| compound | space group | case | functional | remark | result | experiment |
|---|---|---|---|---|---|---|
| CaTi2Ga2 | P4/nmm | - | GGA-PBEsol | - | density 4.510 g cm⁻³; avg. NN distance r_NN 2.699 Å; lattice parameter a 4.662 Å; cell length c 9.327 Å; mean distance between the Ga site and its first-shell neighbors 2.781 Å | - |
| tetragonal InNbO4 | P-4m2, no. 115 | - | GGA-PBEsol | - | density 6.770 g cm⁻³; avg. NN distance r_NN 2.015 Å; lattice parameter a 3.502 Å; cell length c 5.436 Å; In-site bond length averaged over the 4 nearest neighbours 2.081 Å | - |
| monoclinic Lu4GaNbO10 | Cc, no. 9 | - | SevenNet-0+D3(BJ) (machine-learned potential) | - | lowest optical phonon frequency at Γ (imaginary shown as negative) 48.13 cm-1 | - |
| TiVP2S6 | - | sheet | DFT-LDA | - | DOS within ~0.2 eV of E_F 0.326 states/eV per atom; electron spin polarization in an energy window around E_F -94.91 %; maximum site-projected spin moment 1.351 Bohr magnetons | - |
| hexagonal SiSe2 | P6222, no. 180 | - | r2SCAN meta-GGA | - | conduction-band effective mass 0.20 m_e | - |
| trigonal Hf2N2Te | P-3m1, no. 164 | - | r2SCAN meta-GGA | - | average volume per atom 16.2 Å3/atom | - |
| YPb2Ge2 | P-3m1 | - | PET-MAD-S 1.6 (machine-learned potential) | without LO-TO splitting | highest phonon wavenumber at q = 0 (without LO–TO splitting) 192 cm-1 | - |
| monoclinic KLiTa2O6 | C2, no. 5 | ε_biax = -1% in the (010) plane | PBE0@PBE | - | calculated VBM–CBM gap 6.86 eV | - |
| monoclinic Li2O3 | C2/m, no. 12 | - | SevenNet-l3i5 (machine-learned potential) | without LO-TO splitting | highest phonon wavenumber at q = 0 (without LO–TO splitting) 1162 cm-1 | - |
| monoclinic In3PAsSb | Cm, no. 8 | - | GGA-PBE | - | average volume per atom 30.7 Å3/atom | - |
| rhombohedral ordered InP0.6As0.4 | R3m, no. 160 | - | PET-OMat-S (machine-learned potential) | - | elastic modulus C44 25.46 GPa; ν_VRH 0.269; estimated Vickers hardness (empirical correlation) 4.384 GPa; longitudinal wave velocity of the polycrystalline aggregate 4.334 km s⁻¹; transverse elastic wave velocity in the polycrystal 2.435 km s⁻¹; Debye temperature from elastic wave velocities 266.6 K | - |
| TiTaO4 | Cmc21 | at 5 GPa | GGA-PBE | - | net magnetization 0.17 μB/atom | - |
| trigonal Ga2AlN3 | P3m1, no. 156 | -1% axial strain in the [11-20] direction | PET-OMat-S (machine-learned potential) | - | average volume per atom 11.3 Å3/atom | - |
| MoW2Te6 | - | two-dimensional crystal | PET-OMAD-S (machine-learned potential) | - | mean in-plane stiffness (2D Young's modulus) 87.93 N/m | - |
| ilmenite-type MgSiO3 | - | - | GGA-PBE | - | Hill shear modulus 117.0 GPa; Hill-averaged Young's modulus 290.9 GPa; elastic modulus C11 416.7 GPa; elastic modulus C12 138.8 GPa; elastic modulus C13 68.57 GPa | shear modulus = 132 GPa (ilmenite structure, 298 K, isotropic average), C11 = 457 GPa (single crystal, Brillouin spectroscopy at room conditions), C12 = 168 GPa (ilmenite, single crystal), C13 = 70 GPa (ilmenite, single crystal); MgSiO3 (phase not stated): Young's modulus = 90 GPa (ceramic) |
| Ta5VN6 | P-6 | - | GGA-PBEsol | - | DOS within ~0.4 eV of E_F 0.183 states/eV per atom | - |
| ScAlO3 | Cm | - | GGA-PBE | - | conduction-band effective mass 2.14 m_e | - |
| trigonal Cd3BeSe2Te2 | P3m1, no. 156 | - | GGA-PBE | - | calculated minimum direct band gap 0.428 eV | - |
| rhombohedral HfZrCN | R3m, no. 160 | ε_biax = -1% in the (0001) plane | GGA-PBE | doubtful: the k-mesh, or the interpolation on it, may be too coarse | DOS within ~0.2 eV of E_F 0.244 states/eV per atom; Fermi velocity averaged over the Fermi surface 8.357 10⁵ m/s | - |
| cubic Ba2Si | Fm-3m, no. 225 | - | r2SCAN meta-GGA | - | calculated VBM–CBM gap 0.18 eV | - |
| rock-salt SnSb | Fm-3m, no. 225 | -0.5% axial strain in the [001] direction | r2SCAN meta-GGA | - | DOS within ~0.2 eV of E_F 0.386 states/eV per atom; Fermi velocity averaged over the Fermi surface 14.47 10⁵ m/s; strain-induced change in total energy 0.276 meV per atom; uniaxial stress (tension positive) -0.644 GPa | - |
| GeTe | - | sheet | PBE+SOC | - | E_vac − E_CBM 3.37 eV | - |
| tetragonal Ga3AsSb2 | I-4m2, no. 119 | constrained to the In3AsSb2 lattice | GGA-PBEsol | - | calculated VBM–CBM gap 0.00 eV | - |
| orthorhombic CdHgPCl | Pmm2, no. 25 | ε_biax = +1.2% in the (010) plane | r2SCAN+rVV10 | doubtful | orientationally averaged effective hole mass (harmonic average) 0.495 m_e | - |